r2SCAN gives calcium cyanamide [R-3m] a lattice constant a of 3.682 Å and a c of 14.80 Å. Measurements on it find a = 3.701, c = 14.714 Å (diffraction).
LDA gives vanadium diantimonide (101) [I4/mcm] (6.3 Å film) a workfunction of 4.67 eV.
PBEsol predicts that a neutral vacancy on the titanium sublattice in TiNiSi<sub>2</sub> [P4/mmm] (32-atom cell) has an electronic density of states near the Fermi level (within about 0.4 eV) of 0.514 states/eV per atom.
PBEsol0 gives La<sub>6</sub>YLuO<sub>12</sub> [R-3] (remark: doubtful: it includes the strain energy of another functional's geometry) an alloy formation enthalpy from the R-3 parent compounds La<sub>3</sub>YO<sub>6</sub> and La<sub>3</sub>LuO<sub>6</sub> of 5.691 meV atom⁻¹.
PET-OMat-S (machine-learned potential) gives Al<sub>3</sub>In<sub>2</sub>BN<sub>6</sub> [P1] a heat of formation of -0.80 eV/atom.
optB88-vdW predicts that rhombohedral Ca3SiO5 [R3m] has a theoretical widest gap in the density of states around E<sub>F</sub> of 3.342 eV and a theoretical energy gap between occupied and unoccupied states of 3.342 eV.
PBEsol gives RuCu (10-10) [R-3m] (6.0 Å film) (remark: doubtful) an electronic density of states near the Fermi level (within about 0.2 eV) of 1.341 states/eV per atom.
PBEsol gives P substituting for S (site 2 of 2) in Li2In2SeS3 [C2] (8.33% P) a total magnetization of the cell of 1 μB and a highest spin moment of any atom of 0.395 μB.
PBE gives a (11-20) surface slab of YGa<sub>2</sub> (about 13 Å thick) an electronic density of states near the Fermi level (within about 0.2 eV) of 0.633 states/eV per atom.
PBE gives SrBaH4 [P4/mmm] a lattice constant a of 4.297 Å and a c of 6.142 Å.
LDA predicts that PtNiSi<sub>2</sub> [Pmc2<sub>1</sub>] has an electronic density of states near the Fermi level (within about 0.2 eV) of 0.230 states/eV per atom.
r2SCAN predicts that GeSi<sub>9</sub> [Cm] has a lattice constant a of 6.690 Å, a lattice parameter b of 3.864 Å and a c of 15.90 Å.
PET-OMat-S (machine-learned potential) predicts that a neutral H interstitial in La5Sb3 [P63/mcm] (32-atom cell, La-rich) has a formation enthalpy of -0.72 eV.
PBE predicts that pyrite FeS2 [Pa-3] has a theoretical density of 5.011 g cm⁻³, a mean nearest-neighbor separation of 2.219 Å, a lattice constant a of 5.418 Å and an average distance between S and its 4 nearest neighbours of 2.245 Å. Experimentally, FeS2 (Pa-3) has a density of 5.02 g/cm³ (pyrite) and a = 5.418 Å (pyrite).
PBE gives SrPd<sub>4</sub>Pt [Cmmm] a heat of formation of -0.42 eV/atom.
PET-OMat-S (machine-learned potential) gives a silicon-on-aluminum substitution in Nb<sub>2</sub>AlC MAX phase (1 in 8) a substitution energy of -0.09 eV.
MACE-MPA-0+D3(BJ) (machine-learned potential) gives neutral interstitial copper in vacancy-ordered double perovskite rubidium hexaiodoplatinate (36-atom cell, from the pure elements) a formation enthalpy of 0.60 eV.
PBEsol gives CaGa<sub>2</sub>P<sub>2</sub> [P6<sub>3</sub>/mmc] (remark: doubtful: the gap is so narrow that the bands may be crossed or inverted) a theoretical E<sub>gap</sub> of 0.11 eV.
PET-OMat-S (machine-learned potential) gives the (110) surface of Sc4InN5 [I4/mmm] (6.8 Å film) a surface energy σ of 1.03 J m⁻².
r2SCAN gives Al<sub>2</sub>PAs [P3m1] a theoretical E<sub>gap</sub> of 2.08 eV.
SCAN gives the (001) surface of rock-salt SnTe [Fm-3m] (12.8 Å film) a valence band maximum below the vacuum level of 4.13 eV.
PBEsol gives the (010) surface of PdIn2 [I4/mmm] (3.7 Å film) an electronic density of states near the Fermi level (within about 0.2 eV) of 0.508 states/eV per atom.
PBE+D3(BJ) predicts that molybdenum trioxide [Ama2] has an atomic volume of 15.5 Å3/atom. As measured, MoO3 (Pnma) has a volume of 12.68 Å³/atom (diffraction).
r2SCAN gives the (010) surface of TaNb2C3 [Immm] (4.4 Å film) (remark: doubtful: it includes the strain energy of another functional's geometry) a surface energy σ of 1.68 J m⁻².
MS2 predicts that nickel trialuminide [Pnma] has an electronic density of states near the Fermi level (within about 0.4 eV) of 0.277 states/eV per atom.
r2SCAN predicts that Ta<sub>4</sub>Nb<sub>2</sub>N<sub>3</sub> [C2/m] has an electronic density of states near the Fermi level (within about 0.4 eV) of 0.367 states/eV per atom.
LDA predicts that pyrite-type iron ditelluride has a theoretical E<sub>gap</sub> of 0.00 eV. Measurements on FeTe2 (marcasite, Pnnm) find a band gap of 0.92 eV (polycrystal, thermal gap, from data above 600 K).
PBE predicts that a neutral vacancy on the silicon sublattice in wurtzite silicon carbide (36-atom cell) (remark: doubtful: the moment doesn't fit the electron count, so bands are partly filled on this k-mesh) has a total magnetization of the cell of 1.118 μB and a highest spin moment of any atom of 0.278 μB.
PBE+rVV10L predicts that Ag<sub>2</sub>As<sub>2</sub>S<sub>3</sub>TeSe<sub>2</sub> [Cm] (remark: doubtful: it includes the strain energy of another functional's geometry) has an alloy formation enthalpy from the Cm parent compounds Ag<sub>2</sub>As<sub>2</sub>S<sub>3</sub>Te<sub>3</sub> and Ag<sub>2</sub>As<sub>2</sub>S<sub>3</sub>Se<sub>3</sub> of 4.919 meV atom⁻¹.
PBE+D3(BJ) predicts that a two-dimensional crystal of ZrSSe [C2/m] (1 layer) has a valence band maximum below the vacuum level of 5.78 eV.
r2SCAN gives Sn<sub>2</sub>Si<sub>2</sub>Ge<sub>3</sub>C (010) [Cm] (5.8 Å film) a workfunction of 4.56 eV.
LDA gives a (110) surface slab of MgZnO<sub>2</sub> (about 8 Å thick ({100} on the underlying cubic axes)) a valence band maximum below the vacuum level of 4.78 eV.